Simulation summary

formula	symmetry	system	expt.	functional	remark	result
Ge4Si3C	Cm	-	-	SevenNet-l3i5 (machine-learned potential)	-	volume per atom 19.2 Å³/atom
V5Au	Cmmm, orthorhombic	-	-	DFT (r2SCAN)	-	DOS near EF (about ±0.4 eV) 0.956 states/eV per atom
tetragonal YOCl(100) surface	P4/nmm, tetragonal	7.7 Å film	-	HSE06@PBE	-	calculated bandgap 6.01 eV
CaInGe	P63/mmc, hexagonal	Ta incorporated on the Ca sublattice (next to 6 Ge), 1 in 12	-	r2SCAN+SOC	-	DOS near EF (about ±0.4 eV) 0.285 states/eV per atom
Ta2WVS8	Pmm2, orthorhombic	-	-	PBEsol+DMFT	-	maximum long-time d-shell magnetic moment in the paramagnetic phase 1.007 μ_B; largest instantaneous d-electron local moment 2.001 μ_B
La2Y2Ge2O(100) surface	I4/mmm, tetragonal	11.3 Å film	-	HISS	doubtful: it includes the strain energy of another functional's geometry	specific surface energy 1.09 J/m^2
Y3MnAlS7	P63, hexagonal	P incorporated on the S sublattice (site 3 of 3), 1 in 14	-	DFT (r2SCAN)	not the ground state	total spin moment per cell 9 μ_B; largest local magnetic moment (spin contribution) 4.159 μ_B
Mg9InSn2	P4/mmm, tetragonal	neutral antisite In on the Sn sublattice, 24-atom cell	-	optB86b-vdW	doubtful	DOS near EF (about ±0.4 eV) 0.373 states/eV per atom
Zr3NiCu2Al3	P-62m, hexagonal	-	-	EAM (force field)	-	Hill shear modulus 31.30 GPa; polycrystalline Young's modulus (Hill) 86.36 GPa; single-crystal elastic constant C11 149.4 GPa; single-crystal elastic constant C12 100.7 GPa; single-crystal elastic constant C13 107.4 GPa; single-crystal elastic constant C33 145.7 GPa
Li2BrI(110) surface	I-42d, tetragonal	6.4 Å film	-	DFT-PBEsol	-	electron affinity 1.99 eV
AuBi2Sb(10-10) surface	R-3m, rhombohedral	7.4 Å film	-	DFT-PBEsol	-	specific surface energy 0.48 J/m^2
Sr2SnO4	Pbam	Ge substituting for Sn, 1 in 4	undoped Sr2SnO4 (Cmce): optical gap = 4.6 eV (roughly, at an unstated temperature, by optical absorption)	evGW0@PBEsol	-	calculated largest Eg near the Fermi energy 4.163 eV; calculated energy gap between occupied and unoccupied states 4.163 eV
Mg5Cu	-	(10-10) slab, about 9 Å thick ({11-20} on the underlying hexagonal axes), with In for the outermost Mg	-	optB88-vdW	-	DOS near EF (about ±0.2 eV) 0.426 states/eV per atom
Co2Se3(0001) surface	R-3c, rhombohedral	10.3 Å film	-	DFT-PBEsol	-	work function 4.81 eV
hexagonal YGaO3	P63cm, hexagonal	Re incorporated on the Ga sublattice, 1 in 6	-	DFT (LDA)	doubtful	calculated largest Eg near the Fermi energy 1.245 eV
CaLa2Zn	Immm	(001) surface, 6.1 Å film	-	PET-OMAD-S (machine-learned potential)	-	specific surface energy 1.12 J/m^2
Pb2HgF6	Immm, orthorhombic	-	-	PET-MAD-S 1.6 (machine-learned potential)	-	heat of formation -2.27 eV per atom
FeNiSe4	C2/m, monoclinic	Co incorporated on the Ni sublattice, 1 in 6	-	rVV10	-	DOS near EF (about ±0.4 eV) 0.736 states/eV per atom; spin polarization near the Fermi level -38.62 %; total spin moment per cell 8.501 μ_B; largest local magnetic moment (spin contribution) 1.523 μ_B
NbWPd2Si2(010) surface	P21/m, monoclinic	3.7 Å film	-	DFT (r2SCAN)	-	work function 4.67 eV
B5P2AsSb2	R3m, rhombohedral	-	-	MS0	doubtful: it includes the strain energy of another functional's geometry	heat of formation 0.03 eV per atom
Sr4CaCdN2Bi2	P4/mmm, tetragonal	-	-	DFT-PBEsol	-	volume per atom 25.4 Å³/atom
YMn2GeSi(100) surface	I4mm, tetragonal	3.9 Å film	-	DFT (r2SCAN)	-	work function 4.15 eV
ReAl12(001) surface	Im-3, cubic	3.7 Å film	-	hybrid DFT (HSE06)	-	work function 4.19 eV
Ruddlesden-Popper Sr2TiO4	-	Y incorporated on the Sr sublattice, 1 in 10	-	rMS-RPBEl	doubtful	total spin moment per cell 0.111 μ_B; largest local magnetic moment (spin contribution) 0.022 μ_B
Pb4SSe3	P21/m	-	-	HISS	-	calculated bandgap 0.95 eV
MgC2	P42/mnm, tetragonal	-	-	DFT (LDA)	-	calculated largest Eg near the Fermi energy 2.656 eV; calculated energy gap between occupied and unoccupied states 2.656 eV
VMoC(11-20) surface	P3m1, trigonal	5.9 Å film	-	r2SCAN+SOC	doubtful: it includes the strain energy of another functional's geometry	specific surface energy 3.49 J/m^2
Sr3LaPt8	Cm	neutral C interstitial, 36-atom cell	-	DFT-PBEsol	-	DOS near EF (about ±0.4 eV) 0.511 states/eV per atom
TiNiCuZn	F-43m, cubic	Mn incorporated on the Ti sublattice, 1 in 8	-	DFT-PBEsol	-	DOS near EF (about ±0.4 eV) 0.682 states/eV per atom; spin polarization near the Fermi level -3.55 %; total spin moment per cell 2.9 μ_B; largest local magnetic moment (spin contribution) 3.164 μ_B
UCuSb2	P4/nmm, tetragonal	-	-	DFT-PBEsol	-	volume per atom 21.4 Å³/atom
HfZr3S8	R-3m, rhombohedral	-	-	rev-vdW-DF2	-	calculated bandgap 0.70 eV
HfZr2Co	Cmc21, orthorhombic	-	-	DFT (LDA)	doubtful: it includes the strain energy of another functional's geometry	E_mix (ref. Zr3Co and Hf3Co, both Cmcm) 0.375 meV per atom